Calculated properties

| compound | space group | theory | result | experimental value |
|---|---|---|---|---|
| VO2 | P-1, no. 2 | r2SCAN+U | d ln M/d ln V 0.49; bulk modulus under hydrostatic loading 118 GPa | VO2 (monoclinic M1, P21/c): bulk modulus 213 GPa (300 K, high-pressure powder XRD) |
| vaesite (NiS2) | - | r2SCAN shifted to the HSE06 gap | refractive index n (λ → ∞) 2.99; electronic dielectric constant 8.92; real refractive index (589 nm) 3.31; E_onset (direct absorption, α = 1/μm) 2.55 eV; calculated optical absorption onset relative to E_g 0.30 eV; E_onset (direct absorption, α = 10/μm) 2.86 eV | - |